DFT results

Within CHGNet 0.3.0+D3(BJ) (machine-learned potential), trigonal ordered HfS$_{0.5}$Se$_{1.5}$ (No. 164) (+2% biaxial strain in the (0001) plane) is found to have an energy relative to the unstrained cell of 3.536 meV/atom and a mean in-plane stress, positive in tension of 1.300 GPa. hexagonal TaTi$_2$C$_2$Si (No. 187) was studied in WC (remark: doubtful: it includes the strain energy of another functional's geometry), where its formation energy equals -0.8 eV per atom. In experiments on Pt (Fm-3m), the volume is 15.08 Å³/atom (diffraction). Within MEAM (force field), Pt is found to have a volume of 15 Å³ per atom. trigonal SnWSeTe$_3$ (No. 156) was studied in rev-vdW-DF2, where its volume equals 27 Å³ per atom. Within PET-OMat-S (machine-learned potential), orthorhombic GaAlS$_3$ (No. 74) is found to have a volume of 19 Å³ per atom. Within DFT-PBE, monoclinic Pt$_5$Ni$_3$Ge$_2$Si$_6$ (No. 6) (-2.4% uniaxial strain along [100]) is found to have a longest distance from Pt to its first shell of neighbours of 2.962 Å and a mean transverse strain of 0.874 %. orthorhombic CuSn$_4$ (No. 68) (-1.5% biaxial strain in the (010) plane) was studied in DFT-PBEsol, where its lattice constant a equals 6.195 Å and its lattice constant c equals 6.186 Å. Experiment gives GeO2 (amorphous) a bulk modulus of 23.9 GPa. rhombohedral GeO$_2$ (No. 155) was studied in rigid-ion Morse (force field), where its bulk modulus equals 51 GPa. Measurements on SiO2 (P3221) find a volume of 12.56 Å³/atom (diffraction). alpha-quartz SiO$_2$ was studied in PET-OMat-S (machine-learned potential), where its volume equals 13 Å³ per atom. Al3B5As8 (Pm) was studied in DFT (r2SCAN) (remark: doubtful: it includes the strain energy of another functional's geometry), where its formation energy equals 0.1 eV per atom. Measurements on TiO (P-62m) find a = 4.994, c = 2.877 Å (single crystal, X-ray diffraction). Measurements on TiO (rock salt, Fm-3m) find a density of 4888 kg/m³. Within DFT (LDA), hexagonal TiO (No. 189) is found to have a density of 5.393 g/cm³, a mean distance to the nearest neighbour of 1.985 Å, a lattice constant a of 4.924 Å, a lattice constant c of 2.810 Å and a shortest distance from Ti to another atom of 1.945 Å. Within PET-OMat-S (machine-learned potential), tetragonal ZrO$_2$ (+2% uniaxial strain along [110], other dimensions held) is found to have an energy relative to the unstrained cell of 5.933 meV/atom and a uniaxial stress, positive in tension of 8.115 GPa.